First-principles data

AlB2-type thorium disilicide / SCAN / average volume per atom 20.1 A^3/atom [lab value: volume = 19.35 Å³/atom (diffraction)]
spinel Sn3N4 (Fd-3m) / r²SCANh / E_form 0.10 eV per atom
orthorhombic terbium manganite / PBE+D3 (remark: of the electrons alone, at long wavelengths) / real part of the refractive index 2.96 / birefringence δ 0.408
zincblende cadmium(II) telluride (F-43m, #216), on the r2SCAN+rVV10 structure / G₀W₀@r²SCAN / calculated VBM–CBM gap 1.80 eV [lab value: band gap = 1.4 eV (298 K, direct)]
C15 HfZn2 (Fd-3m, #227) / PBE+D3 / longitudinal acoustic velocity (vL) 4.44 km s⁻¹ / S-wave velocity VS 2.50 km s⁻¹ / Debye temperature 329 K [lab value: Debye temperature = 289 K (cubic Laves phase, MgCu2 type, polycrystal, calorimetric, at 0 K, zero field)]
orthorhombic calcium metastannate / PBEsol / bulk modulus B0 156 GPa [lab value: bulk modulus = 163 GPa (high-pressure diffraction)]
orthorhombic caesium triborate (P212121, #19) / r2SCAN / E_form -2.58 eV per atom
Ba2YTaO6 (Fm-3m) / HSE06+D3 (remark: of the electrons alone, at long wavelengths) / real part of the refractive index 2.02 / birefringence δ 0.000
monoclinic caesium dihydrogen phosphate (P21/m, #11) / rev-vdW-DF2 / single-crystal elastic constant C33 39.6 GPa / single-crystal elastic constant C44 10.3 GPa / single-crystal elastic constant C66 9.5 GPa
Rb(H2SeO3)(HSeO3) (P212121) / HSE06+D3 / calculated Eg^dir 5.80 eV [lab value: optical gap = 4.84 eV (single crystal, 293 K, optical absorption edge)]
hexagonal tricesium arsenide (P63cm, #185) / PBE / E_form -0.27 eV per atom
L21 AlCo2Ti / LAK / spin moment of cobalt 1.43 μ_B [lab value: ordered moment = 0.35 μB (for Co)]